Benchmark for C20H14N6PdS4 (P-1)

### Volume
| source | value | notes |
|---|---|---|
| lab | 12.25 Å³/atom | 293 K, diffraction |
| r2SCAN+rVV10 | 11.45 Å³/atom | calculated |